NaNbO3 (Fddd) / DFT-HSE06 / cell volume per atom 13.2 Å³ per atom [experimental value: NaNbO3 (Pbcm): volume = 11.92 Å³/atom (diffraction)]
GdTiTaO6 (P21/c) / DFT-HSE06 / calculated band gap Eg 4.79 eV
praseodymium tantalum oxide PrTaO4 (#14) / DFT-r2SCAN / B0 150 GPa
ReB3 (P-6m2), pH: 7 / a Pourbaix diagram (r²SCAN, with tabulated energies of ions and oxides) / Pourbaix decomposition energy at pH 7 and 0 V 1.95 eV atom⁻¹ / fraction of atoms, not counting oxygen and hydrogen, that pass into solution or the gas phase at pH 7 and a potential of 0 V 75 % / V(O-containing solid products)/V(parent) at pH 7, E = 0 V 0.0